First-principles data

With vdW-DF-cx, we obtain for Rh2Sb (Fm-3m) a compression modulus of 163 GPa.

With hybrid DFT (HSE06), we obtain for a 2D form of cadmium oxide (CdO) an ionization energy of 4.94 eV.

With DFT-PBEsol, we obtain for Sn2Pb3Ge5 (I-4m2) a density of electronic states g(E) within roughly 0.2 eV on either side of the Fermi level of 0.146 states/eV per atom.

With DFT (LDA), we obtain for InGa2Al2P5 (Imm2) (-1.2% biaxial strain in the (010) plane) a hole effective mass mh* harmonically averaged over directions of 0.261 mₑ, an E_strained − E_unstrained of 3.362 meV per atom and an average in-plane stress (tensile positive) of -2.118 GPa.

With MEAM (force field), we obtain for CoMn (Pm-3m) a mean atomic volume of 11.4 Å3/atom.

With SevenNet-0 (machine-learned potential), we obtain for Pb2CaMoO6 (Fm-3m) a lowest optical phonon frequency at Γ (imaginary shown as negative) of -194.8 cm⁻¹.

Calculations on Sn2GeSi5 (Pmm2) with DFT-PBEsol (remark: doubtful: the gap is so narrow that the bands may be crossed or inverted) yield a theoretical bandgap of 0.02 eV.

With DFT (r2SCAN), we obtain for a sheet of ReSSe (remark: doubtful) a work function φ of 4.42 eV.

With DFT-PBE, we obtain for BaAlSiH (P3m1) (+0.5% (0001) biaxial strain) a lowest optical phonon frequency at Γ (imaginary shown as negative) of 136.3 cm⁻¹.

Calculations on a 2D form of MgCuCl4 with DFT-PBEsol yield a work function φ of 6.83 eV.

With DFT-PBE, we obtain for C2Ge5Si5 (P3m1) a crystal density of 3.963 g cm⁻³, an avg. NN distance rNN of 2.179 Å, a cell parameter a of 3.727 Å, a unit-cell parameter c of 18.37 Å and a mean bond length between the C site and its 4 nearest neighbours of 2.150 Å.

With DFT (LDA), we obtain for BaHfNi4Al6 (P6/mmm) (uniaxial ε_[1-100] = -3%, ε⊥ = 0) a density of electronic states g(E) within roughly 0.4 eV on either side of the Fermi level of 0.552 states/eV per atom.

With DFT-PBE, we obtain for Pb2F2ClBr (P4mm) (-3% uniaxial strain parallel to [100]) a unit-cell parameter c of 7.990 Å, a crystal density of 6.998 g cm⁻³, an avg. NN distance rNN of 2.741 Å, a shortest Pb nearest-neighbour distance of 2.514 Å, a maximum distance from Pb to its first-shell neighbors of 2.612 Å and a strain averaged over the two transverse directions of 1.567 %.

With PBE+D3(BJ), we obtain for MgCdTe2 (P-4m2) (-2.4% uniaxial strain parallel to [001]) (remark: without LO-TO splitting) a highest-frequency Γ mode without LO–TO splitting of 270 cm⁻¹.

With MACE-MPA-0 (machine-learned potential), we obtain for Hf3Zr4Sn (Pmm2) a compression modulus of 102 GPa.

With DFT-PBEsol, we obtain for diamond cubic silicon a cell parameter a of 5.433 Å, a crystal density of 2.326 g cm⁻³ and an avg. NN distance rNN of 2.353 Å. As measured, it has a = 5.431 Å (crystalline) and a density of 2329 kg/m³ (293 K).

With PBE+U, we obtain for K2Co2F7 (C2) a maximum site-projected spin moment of 3.280 Bohr magnetons.

With DFT-PBEsol, we obtain for Ag2HgI4 (I-4) (-1.2% biaxial strain in the (001) plane) a lowest optical phonon frequency at Γ (imaginary shown as negative) of 28.22 cm⁻¹.

With PET-MAD-S 1.6 (machine-learned potential), we obtain for kesterite CZTSe (+2.4% (001) biaxial strain) a mean atomic volume of 23.6 Å3/atom. In the lab, unstrained Cu2ZnSnSe4 (I-42m) shows a volume of 22.93 Å³/atom (diffraction).

With PET-OMat-S (machine-learned potential), we obtain for magnesium scandium sulfide (MgSc2S4) (Fd-3m) (initial symmetry I-42d) an enthalpy of formation of -1.79 eV per atom.

Calculations on NaBiH6 (R-3) (-1.5% biaxial strain in the (0001) plane) with MACE-MPA-0 (machine-learned potential) yield a mean atomic volume of 14.3 Å3/atom.

Calculations on InAlAsSb (P3m1) ((10-10) biaxial strain, ε∥ = +1.5%, ε⊥ = 0) with DFT-PBEsol yield an avg. NN distance rNN of 2.581 Å, a shortest Sb nearest-neighbour distance of 2.674 Å and a maximum distance from Sb to its first-shell neighbors of 2.857 Å.

With vdW-DF-C09, we obtain for SnSSe (R3m) a mean atomic volume of 22.8 Å3/atom.

With vdW-DF-cx, we obtain for ZnPtF6 (R-3) (+1% uniaxial strain parallel to [11-20]) (remark: doubtful) a hole effective mass mh* harmonically averaged over directions of 3.281 mₑ.